First-principles data

Within HISS, K2EuSiSe5 [P21/c] (on the r2SCAN+rVV10 structure) is found to have a calculated band gap Eg of 2.57 eV. Measurements on K2EuSiSe5 (P21/c) find a band gap of 2.0 eV (monoclinic).
NaI [Fm-3m] was studied in SCAN, where its longitudinal elastic wave velocity equals 2.84 km s⁻¹, its shear wave velocity equals 1.63 km s⁻¹ and its Debye temp. equals 166 K. In experiments on NaI (Fm-3m), the longitudinal speed of sound is 2.72 km/s (298 K), the transverse speed of sound is 1.518 km/s (NaCl structure, polycrystal, derived from elastic constants and density, VRH average) and the Debye temperature is 164 K (calorimetric, near 0 K, from T^3 law).
Within revTPSS, calcite-type MgCO3 is found to have a length of lattice vector a of 4.658 Å and a c lattice constant of 15.007 Å. Experiment gives MgCO3 (R-3c) a = 4.633, c = 15.013 Å (magnesite, single crystal, X-ray diffraction).
Within r2SCAN+D4, CsH2PO4 [P21/m] is found to have a K0 of 25 GPa.
Within RPA, hexagonal TiB2 (geometry: r2SCAN) (remark: from hcp Ti) is found to have a formation energy per atom of -1.05 eV atom⁻¹. Experiment gives it a formation enthalpy of -323.6 kJ/mol (298 K, oxygen bomb calorimetry).
L12 TaRh3 [Pm-3m] was studied in PBE0, where its formation energy per atom equals -0.85 eV atom⁻¹.
Ti3SiC2 [P63/mmc] was studied in r2SCAN0, where its K0 equals 212 GPa. Experiment gives it a bulk modulus of 206 GPa (diamond-anvil cell XRD).
spinel CdCr2Se4 [Fd-3m] was studied in r2SCAN0, where its calculated band gap Eg equals 2.15 eV. In the lab, it shows an optical gap of 1.3 eV (spinel, 298 K).